Task: estimate the DFT (PBEsol) result for cubic perovskite strontium ferrate(IV) in Pm-3m.
Answer: net magnetization 0.69 μB/atom
Experiment gives SrFeO3 (Pm-3m) a saturation moment per atom of 0.7 μB (in a saturating field, 4 K, pulsed-field magnetization along [111]).

Q: What does DFT (PBEsol) give for orthorhombic ordered AlP0.25As0.75 in Pmm2 (-0.8% isotropic strain within the (001) plane)?
A: The effective mass of electrons is 0.30 m₀.

Task: estimate the DFT (r2SCAN) result for tetragonal Zn2Na2CSe in P4mm.
Answer: calculated energy gap 0.90 eV

Task: estimate the DFT (PBEsol) result for C14 Al2Hf in P6_3/mmc (+1% isotropic strain within the (0001) plane).
Answer: energy difference ΔE with respect to the unstrained lattice 2.810 meV atom⁻¹ and mean in-plane stress σ∥ (positive = tensile) 2.721 GPa

Q: What does optB88-vdW give for hexagonal vanadium nitride in P6_3mc?
A: The volume is 10.7 Å³/atom.
Experimentally, VN (Fm-3m) has a volume of 8.79 Å³/atom (diffraction).

Task: estimate the GW (G0W0 from PBE) result for rock-salt BaTe in Fm-3m (-1.5% uniaxial strain along [111]).
Answer: calculated energy gap 2.48 eV

Q: What does DFT (PBEsol) give for hexagonal Ru2B3 in P6_3/mmc (-0.5% isotropic strain within the (0001) plane)?
A: The volume is 9.2 Å³/atom.
Experiment gives unstrained Ru2B3 (P63/mmc) a volume of 9.36 Å³/atom (diffraction).

Q: What does PET-MAD-S 1.6+D3(BJ) (machine-learned potential) give for hexagonal La2SSe2 in P-6m2?
A: The frequency of the lowest Γ-point optical mode (negative values denote imaginary frequencies) is -70.41 cm-1.

Q: What does SevenNet-l3i5 (machine-learned potential) give for Hf2ZrO6 in I4/mmm (at 4 GPa)?
A: The volume is 10.9 Å³/atom.

Q: What does PBE+D3(BJ) give for monoclinic SnCdO2 in P2_1/m (at a pressure of 3 GPa)?
A: The volume is 16.4 Å³/atom.

Task: estimate the DFT (PBEsol) result for tetragonal PtGa2 in P4/mmm.
Answer: mass density 10.47 g/cm3, mean distance to the closest neighbouring atom 2.587 Å, cell parameter a 4.098 Å, lattice parameter c 3.159 Å and average distance from the Pt site to its 8 nearest neighbors 2.587 Å

Task: estimate the DFT (PBEsol) result for tetragonal Cd4PbS5 in I4/mmm.
Answer: formation energy per atom -0.51 eV/atom

Task: estimate the DFT (PBEsol) result for hexagonal indium antimonide in P-6m2.
Answer: N(E) within ~0.2 eV of EF 0.483 states/eV per atom

Q: What does DFT (LDA) give for baddeleyite (zirconia) (biaxially strained by +3% in the (001) plane, cell otherwise fixed)?
A: The calculated energy gap is 3.41 eV.
As measured, unstrained ZrO2 (P21/c) has a band gap of 5.5 eV.

Task: estimate the DFT (r2SCAN) result for tetragonal Sr5Si3 in I4/mcm (remark: doubtful).
Answer: N(E) within ~0.4 eV of EF 0.393 states/eV per atom

Task: estimate the DFT (PBE) result for rhombohedral Ta3Hf2C5 in R-3m (at a pressure of 4.5 GPa).
Answer: cell parameter a 3.195 Å, lattice parameter c 39.14 Å, mass density 13.82 g/cm3, mean distance to the closest neighbouring atom 2.250 Å, shortest bond length from Ta to its first coordination sphere 2.234 Å and distance from Ta to its farthest first-shell neighbor 2.243 Å

Q: What does MACE-MPA-0 (machine-learned potential) give for TiNbCo6 in P-6m2?
A: The elastic stiffness coefficient c44 is 58.80 GPa, the ν (Hill average) is 0.330, the longitudinal wave velocity of the polycrystalline aggregate is 6.032 km s⁻¹, the transverse acoustic velocity vT in polycrystalline form is 3.035 km s⁻¹ and the ΘD (elastic) is 441.8 K.

Task: estimate the DFT (PBEsol) result for tetragonal rutile vanadium dioxide (uniaxial strain ε = -1.5% along [001]).
Answer: N(E) within ~0.2 eV of EF 0.523 states/eV per atom, spin polarization near EF 69.92 %, maximum local spin moment 0.969 Bohr magnetons, energy difference ΔE with respect to the unstrained lattice 2.470 meV atom⁻¹ and uniaxial tensile stress (negative in compression) -5.054 GPa

Task: estimate the DFT (r2SCAN) result for cubic ordered Hf0.25Zr0.75S2 in P-43m.
Answer: volume 20.6 Å³/atom

Q: What does DFT (PBE) give for tetragonal silica in I4_1/amd?
A: The cell parameter a is 3.529 Å, the lattice parameter c is 8.516 Å, the mass density is 3.764 g/cm3 and the mean distance to the closest neighbouring atom is 1.771 Å.
In the lab, SiO2 (hexagonal quartz-like) shows a density of 2.65 g/cm³.

Task: estimate the DFT (PBEsol) result for trigonal BiCuS2 in P3m1 (at a pressure of 6 GPa).
Answer: calculated energy gap 0.00 eV
Measurements on BiCuS2 (Pnma) at ambient pressure find a band gap of 1.65 eV (approximate value).

Task: estimate the PET-OMAD-S (machine-learned potential) result for tetragonal In2CuLiSe4 in I-4 (biaxially strained by -3.6% in the (001) plane, cell otherwise fixed) (remark: without LO-TO splitting).
Answer: highest Γ-point phonon frequency 441 cm-1

Q: What does PBEsol+SOC give for hcp aluminum in P6_3/mmc?
A: The N(E) within ~0.2 eV of EF is 0.426 states/eV per atom and the Fermi-surface average of vF is 14.67 10⁵ m/s.

Q: What does DFT (r2SCAN) give for orthorhombic GaAlO3 in Pnma (in the ScGaO3 lattice) (remark: doubtful)?
A: The hole effective mass (harmonic mean over directions) is 1.285 m₀.

Task: estimate the DFT (PBEsol) result for monoclinic ordered Zr1.5Ti0.5N in Pm (+1.2% isotropic strain within the (010) plane).
Answer: N(E) within ~0.4 eV of EF 0.544 states/eV per atom, energy difference ΔE with respect to the unstrained lattice 4.988 meV atom⁻¹ and mean in-plane stress σ∥ (positive = tensile) 4.517 GPa

Q: What does DFT (PBEsol) give for tetragonal TiBaO2Te in I4mm?
A: The formation energy per atom is -2.20 eV/atom.

Q: What does revPBE+D3(BJ) give for tetragonal Ca2Rb3Cl7 in I4/mmm?
A: The formation energy per atom is -2.40 eV/atom.

Q: What does DFT (LDA) give for CdSn2ZnO4 in Imm2 (remark: doubtful)?
A: The hole effective mass (harmonic mean over directions) is 1.278 m₀.

Q: What does DFT (r2SCAN) give for orthorhombic tantalum pentoxide in Cmmm (relaxed from P2/m)?
A: The static dielectric constant ε0 is 287.5.
Experiment gives Ta2O5 (phase not stated) a static permittivity of 26 (approximate).

Task: estimate the DFT (PBEsol) result for tetragonal ordered PdGe0.5Si0.5 in P4/mmm (at a pressure of 8 GPa).
Answer: N(E) within ~0.2 eV of EF 0.417 states/eV per atom

Q: What does PET-MAD-S 1.6+D3(BJ) (machine-learned potential) give for hexagonal GaInSSe in P-6m2?
A: The bulk modulus K is 32 GPa.

Q: What does MACE-MPA-0 (machine-learned potential) give for orthorhombic SnPb2Te4 in Ama2 (remark: without LO-TO splitting)?
A: The highest Γ-point phonon frequency is 164 cm-1.